r2SCAN gives Ca4TaSbN6 (C2, no. 5) a volume per atom of 15.7 Å³ per atom.

HSEsol gives LiCuGa2Se2S2 (C2, no. 5) a calculated band gap of 2.59 eV.

SCAN+rVV10 gives bismuth sulfobromide (BiSBr) (P21/m, no. 11) a volume per atom of 30.2 Å³ per atom. Experimentally, BiSBr (Pnma) has a volume of 26.00 Å³/atom (diffraction).

HSE06 predicts that Ag4AuSn (C2, no. 5) has a lowest zone-centre optic mode frequency (negative when imaginary) of 56.74 1/cm.

r2SCAN predicts that Na2LaScSeS3 (Pm, no. 6) ((010)-plane biaxial strain: -1%) has a lowest zone-centre optic mode frequency (negative when imaginary) of 69.07 1/cm, a one-third of the trace of the high-frequency dielectric tensor of 5.357 and a n_avg (long-wavelength limit, mean over directions) of 2.314.

r2SCAN gives K4IBrCl2F4 (Amm2, no. 38) ((001)-plane biaxial strain: -1.5%) (remark: without LO-TO splitting) an ω_max(Γ) of 362 1/cm.

TM predicts that MgYAuGa (F-43m) (+2% uniaxial strain along [110]) has a volume per atom of 20.1 Å³ per atom.

HSE06 predicts that Zr2RuZn (P4/mmm, no. 123) (remark: doubtful) has a mean Fermi speed of 4.049 10⁵ m/s.

WC predicts that RbAgSc2S4 (P-6m2, no. 187) has an average electron effective mass of 0.88 m_e.

PBEsol gives CaSnSe2 (P4/mmm, no. 123) a volume per atom of 25.9 Å³ per atom.

PBEsol gives TaZnAg (P4/nmm, no. 129) (cell parameters taken from TaAuAg) a ρ0 × λ (∥ c) of 21.92 10⁻¹⁶ Ω m².

HSE06 gives LaNiAl4Ge2 (R-3m, no. 166) a volume per atom of 19.5 Å³ per atom.

PBEsol gives lithium manganese(III) oxide (LiMnO2) (P2/c, no. 13) a volume per atom of 9.0 Å³ per atom. When LiMnO2 (Pmmn) is measured, the volume is 9.17 Å³/atom (diffraction).

MACE-MPA-0 (machine-learned potential) predicts that La6Al2O (Fm-3m, no. 225) (+1.5% [110] uniaxial strain, lateral dimensions fixed) (remark: without LO-TO splitting) has an ω_max(Γ) of 239 1/cm.

HSE06 gives LaIrSn3 (I4mm, no. 107) a calculated band gap of 0.00 eV.

MACE-MPA-0 (machine-learned potential) predicts that LaCo2GeP (I4mm, no. 107) has a volume per atom of 16.1 Å³ per atom.

r²SCAN+D3(BJ) gives Cu2VTeS3 (Cm, no. 8) ((001)-plane biaxial strain: +0.75%) a volume per atom of 21.9 Å³ per atom.

r2SCAN gives SnGeSSe (Cm, no. 8) a volume per atom of 24.8 Å³ per atom.

PBEsol predicts that CoNiB2 (Amm2, no. 38) (at 4 gigapascals) has a volume per atom of 7.6 Å³ per atom.

r2SCAN gives LiRuAs2O6 (R3, no. 146) (remark: not the ground state; doubtful; without LO-TO splitting) an ω_max(Γ) of 773 1/cm.

PBEsol gives ZrZn2Si (P4/mmm) a ρ × λ (directional average) of 13.43 10⁻¹⁶ Ω m², a ρ0λ within the basal plane of 12.34 10⁻¹⁶ Ω m², a ρ0 × λ (∥ c) of 16.31 10⁻¹⁶ Ω m², a Hill-averaged Poisson ratio of 0.249, a speed of sound (longitudinal, polycrystalline) of 5.727 km s⁻¹ and a transverse sound velocity vt of the polycrystalline aggregate of 3.311 km s⁻¹.

r2SCAN gives Zr3Rh2In3 (P-62m, no. 189) a 300 K lattice-scattering resistivity in the basal plane of 50.96 μΩ cm, a c-axis electron-phonon resistivity at 300 K of 15.02 μΩ cm, a dimensionless electron–phonon coupling λel-ph of 0.294 and an electron MFP at 300 K of 8.262 nm.

HSE06 gives Ni5SiP (P4/mmm, no. 123) a DOS near EF (about ±0.2 eV) of 0.370 states/eV per atom.

PBEsol gives MgZnSn2Se3Te (Cm, no. 8) an average nearest-neighbor distance around Mg (CN = 6) of 2.928 Å and an average nearest-neighbor distance around Zn (CN = 6) of 2.901 Å.